DFT results

crystal; space group; system; theory; remark; result; observed
NaLaGa8; C2/m; -; PBE; -; "lattice constant a 11.60 Å; lattice constant b 4.429 Å; lattice constant c 8.840 Å; density 5.653 g/cm³; mean distance to the nearest neighbour 2.713 Å; β of the conventional cell 111.4 °"; -
SnGeO4; P2/c; N at the O position (next to 1 Ge and 2 Sn), on 1 of 16 sublattice sites; r²SCAN; -; "lattice constant a 4.556 Å; lattice constant b 5.554 Å; lattice constant c 5.005 Å; mean distance from the doped site to its 3 nearest neighbours 2.041 Å; change in volume per atom 1.052 %"; -
ZrTiPt2Si2; Pmn21; -; r²SCAN; -; "lattice constant a 3.856 Å; lattice constant b 6.505 Å; lattice constant c 7.461 Å"; -
Ti7Nb3Si6; P-62m; Ta at the Ti position (8-fold site), 14.3% Ta doping; r²SCAN; -; "lattice constant a 7.494 Å; lattice constant c 5.134 Å; mean distance from the doped site to its 8 nearest neighbours 2.636 Å; change in volume per atom 0.883 %"; -
β-Ga2O3; C2/m; -; PBEsol; -; "lattice constant a 12.28 Å; lattice constant b 3.050 Å; lattice constant c 5.814 Å"; a = 4.982, c = 13.433 Å (298 K, on the paper's own axes)
LaCuOTe (lanthanum copper oxytelluride); P4/nmm; Mg at the Cu position, 12.5% Mg doping; PBE; -; "lattice constant a 4.198 Å; lattice constant c 9.587 Å; mean distance from the doped site to its 8 nearest neighbours 2.907 Å; change in volume per atom 2.112 %"; -
LaRu2Al2B; P4/mmm; -; PBE; -; "lattice constant a 4.225 Å; lattice constant c 5.678 Å"; a = 4.21, c = 5.661 Å (295 K, diffraction)
Ga3AlSb4; Cm; -; PBEsol; -; "lattice constant a 14.36 Å; lattice constant b 4.337 Å; lattice constant c 7.498 Å; density 5.223 g/cm³; mean distance to the nearest neighbour 2.648 Å; β of the conventional cell 100.1 °"; -
β-silicon nitride; -; S at the N position (site 1 of 2), on 1 of 16 sublattice sites; PBEsol; -; "lattice constant a 7.745 Å; lattice constant c 2.957 Å; mean distance from the doped site to its 3 nearest neighbours 2.143 Å; change in volume per atom 4.734 %"; -
HfNbW2C3; R3m; Zr substituting for Nb, 1 in 4; PBE; -; "lattice constant a 3.154 Å; lattice constant c 30.41 Å; mean distance from the doped site to its 3 nearest neighbours 2.273 Å; change in volume per atom 1.064 %"; -
Nb2CN; Pm; -; r²SCAN; -; "lattice constant a 6.295 Å; lattice constant b 3.150 Å; lattice constant c 8.925 Å"; -
Te (tellurium); P3_121; -; PBE; doubtful: the k-mesh, or the interpolation on it, may be too coarse; "lattice constant a 4.617 Å; lattice constant c 5.964 Å"; a = 4.45, c = 5.95 Å (hexagonal, helical chains, 295 K)
MgZn3O4; P3m1; -; PBEsol; -; "lattice constant a 3.248 Å; lattice constant c 10.35 Å"; -
MgZn2O3; I-4m2; Fe at the Zn position, biaxial ε_∥ = -2.4% on (001), doping level 1/18; PBEsol; -; "lattice constant a 3.160 Å; lattice constant c 14.03 Å; mean distance from the doped site to its 4 nearest neighbours 1.939 Å; change in volume per atom 0.251 %"; -
GeSi11; P1; B substituting for Si (site 4 of 6), 1 in 33; PBE; -; "lattice constant a 5.434 Å; lattice constant b 6.671 Å; lattice constant c 7.715 Å; mean distance from the doped site to its 4 nearest neighbours 2.077 Å; change in volume per atom -2.616 %"; -
CsRbPtCl6; F-43m; -; PBE; -; "lattice constant a 10.40 Å; density 3.694 g/cm³; mean distance to the nearest neighbour 2.646 Å; shortest distance between two atoms 2.349 Å"; -
rock-salt cadmium(II) oxide; -; P at the O position, on 1 of 16 sublattice sites; PBE; -; "lattice constant a 4.835 Å; mean distance from the doped site to its 6 nearest neighbours 2.554 Å; change in volume per atom 3.316 %"; -
Ba2Ge; Pnma; Sn substituting for Ge, 1 in 8; PBEsol; -; "lattice constant a 8.390 Å; lattice constant b 5.372 Å; lattice constant c 10.10 Å; mean distance from the doped site to its 9 nearest neighbours 3.608 Å; change in volume per atom 1.591 %"; -
IrPd; P4/mmm; -; PBE; -; "lattice constant a 2.745 Å; lattice constant c 3.922 Å; density 16.78 g/cm³; mean distance to the nearest neighbour 2.745 Å; shortest distance between two atoms 2.745 Å"; -
LaPd2Ge2; I4/mmm; Ga at the Ge position, 25% Ga doping; r²SCAN; -; "lattice constant a 4.403 Å; lattice constant c 10.08 Å; mean distance from the doped site to its 5 nearest neighbours 2.537 Å; change in volume per atom 0.363 %"; -
Ga2SeS; P3m1; Br substituting for Se (site 2 of 2), 1 in 8; PBE+D3(BJ); -; "lattice constant a 3.709 Å; lattice constant c 15.61 Å; mean distance from the doped site to its 3 nearest neighbours 2.683 Å; change in volume per atom 0.714 %"; -
SnO (stannous oxide); Pmn2_1; -; PBE+D3(BJ); -; "lattice constant a 3.330 Å; lattice constant b 5.682 Å; lattice constant c 3.944 Å; density 5.995 g/cm³; mean distance to the nearest neighbour 2.142 Å; mean spacing of the layers 5.683 Å"; SnO (tetragonal, P4/nmm): density = 6.446 g/cm³ (273 K)
CaF2 (calcium fluoride); Fm-3m; Na at the Ca position, on 1 of 8 sublattice sites; PBE; -; "lattice constant a 5.529 Å; mean distance from the doped site to its 8 nearest neighbours 2.477 Å; change in volume per atom 0.799 %"; -
zinc metagermanate ilmenite; -; Sb at the Ge position, on 1 of 8 sublattice sites; PBE; -; "lattice constant a 5.109 Å; lattice constant c 14.20 Å; mean distance from the doped site to its 6 nearest neighbours 2.060 Å; change in volume per atom 3.396 %"; -
Zn (zinc); Cmcm; -; PBEsol; -; "lattice constant a 2.589 Å; lattice constant b 4.512 Å; lattice constant c 4.889 Å; density 7.604 g/cm³; mean distance to the nearest neighbour 2.589 Å; mean distance from Zn to its 12 nearest neighbours 2.732 Å"; Zn (hexagonal close packed, P63/mmc): density = 7.134 g/cm³ (298 K, X-ray density)
W3S4Se2; Cm; Cl at the S position (site 1 of 4), 12.5% Cl doping; PBE+D3(BJ); -; "lattice constant a 12.59 Å; lattice constant b 3.184 Å; lattice constant c 9.631 Å; mean distance from the doped site to its 3 nearest neighbours 2.496 Å; change in volume per atom 0.190 %"; -
gamma-Ge3N4; Fd-3m; C substituting for N, 3.12% C; PBEsol; -; "lattice constant a 8.245 Å; mean distance from the doped site to its 4 nearest neighbours 1.981 Å; change in volume per atom 0.508 %"; -
Cr2SbTe; P-6m2; -; PBEsol; -; "lattice constant a 3.991 Å; lattice constant c 5.774 Å; density 7.367 g/cm³; mean distance to the nearest neighbour 2.715 Å; shortest distance between two atoms 2.711 Å"; -
Ge2Si2C; R3m; Ga substituting for Si (site 1 of 4), 8.33% Ga; PBEsol; -; "lattice constant a 3.584 Å; lattice constant c 45.69 Å; mean distance from the doped site to its nearest neighbour 1.988 Å; change in volume per atom 0.126 %"; -
vulcanite copper(II) telluride; -; -; r2SCAN+D3(BJ); -; "lattice constant a 3.235 Å; lattice constant b 3.961 Å; lattice constant c 7.015 Å; density 7.062 g/cm³; mean distance to the nearest neighbour 2.583 Å; mean spacing of the layers 7.015 Å"; a = 3.15 Å (powder X-ray diffraction, on the paper's own axes), density = 7.1 g/cm³ (vulcanite, calculated from X-ray cell)
Cu3PAs; Pmm2; -; PBEsol; -; "lattice constant a 3.748 Å; lattice constant b 3.820 Å; lattice constant c 5.506 Å; density 6.246 g/cm³; mean distance to the nearest neighbour 2.299 Å; mean distance from Cu to its 6 nearest neighbours 2.465 Å"; -
W2AlGaB2; C2; -; r²SCAN; -; "lattice constant a 3.214 Å; lattice constant b 13.81 Å; lattice constant c 3.118 Å"; -